DFT results

VRhMn2Se8 (P-1) | PBEsol+DMFT | calculated band gap 0.0 eV
ScZr2Bi (Cmcm), (010) surface, 10.4 Å film | HSE | calculated band gap 0.0 eV
YFeAl₄(001) slab (Pmma), 13.3 Å film | PBEsol+DMFT | calculated band gap 0.0 eV
KLaS2 (R-3m), (11-20) surface, 12.7 Å film | HISS+SOC | calculated band gap 3.6 eV [expt.: KLaS2 (R-3m): band gap = 3.82 eV (doped, band edge in photoluminescence excitation)]
In₃GaN₂As₂(010) slab (Cm), 3.8 Å film | HISS | calculated band gap 2.8 eV
SrWGaO₅ (C2/c) | HSE | calculated band gap 0.0 eV
CsRbZn2P2 (P-3m1), (11-20) surface, 6.1 Å film | HISS | calculated band gap 1.9 eV
Zr2N2O (I4/mmm) | TPSSh | calculated band gap 2.4 eV
Sr2CaCu3O6 (C2/m) | HSE | calculated band gap 0.0 eV
Y₆Au₅Sn(010) slab (Cmmm), 15.2 Å film | GGA-PBEsol | calculated band gap 0.0 eV
UPdIn (P-62m), (10-10) surface, 12.4 Å film | LDA | calculated band gap 0.0 eV [expt.: bulk UPdIn (ZrNiAl type, P-62m): band gap = 0 eV (a metal, no gap)]
InGa4PAs4 (R3m), (11-20) surface, 4.0 Å film | HSE | calculated band gap 2.3 eV
NbRu₆Al₅(001) slab (Immm), 19.1 Å film | HSE | calculated band gap 0.0 eV
super-Cmcm indium antimonide | HSE | calculated band gap 0.0 eV [expt.: InSb (sphalerite, F-43m): band gap = 0.18 eV (at Γ)]
TiNbVIr (F4̄3m) | HSE | calculated band gap 0.0 eV
Mn2Ni4Zn3 (C2/m), (100) surface, 11.2 Å film | HSEsol | calculated band gap 0.0 eV
BaSeS (P21/m) | HSE06+D3 | calculated band gap 1.9 eV
Y₂AgSe(001) slab (Cmcm), 4.1 Å film | HSE | calculated band gap 0.0 eV
Bi₅As₃Se₁₂ (Pm) | HSE | calculated band gap 1.2 eV
Ga₂Se₃ (gallium(III) selenide) (C2/m), ultrathin sheet, 2 layers | HSE06+D3(BJ) | calculated band gap 2.1 eV [expt.: bulk Ga2Se3 (phase not stated): band gap = 1.9 eV]
Rh₈Sn(110) slab (I4/mmm), 11.5 Å film | optPBE-vdW | calculated band gap 0.0 eV
Pt7ZnSi2 (I4/mmm), (100) surface, 7.9 Å film | HSE | calculated band gap 0.0 eV
Hg₂Be₃Se₃Te₂ (Cm) | M06-2X | calculated band gap 3.6 eV
CoNiW₂P₄(112̄0) slab (P3̄m1), 8.2 Å film | HISS | calculated band gap 0.0 eV